Calculated properties

We ran DFT-LDA on Cs2Hg3I8 [Cm, No. 8] and found that its mean atomic volume is 41.0 Å³/atom. In experiments on Cs2Hg3I8 (Cm), the volume is 45.23 Å³/atom (294 K, diffraction).
We ran SCAN on Tb4GaSbS9 [Aea2, No. 41] and found that its mean atomic volume is 21.9 Å³/atom. Experiment gives it a volume of 21.94 Å³/atom (293 K, diffraction).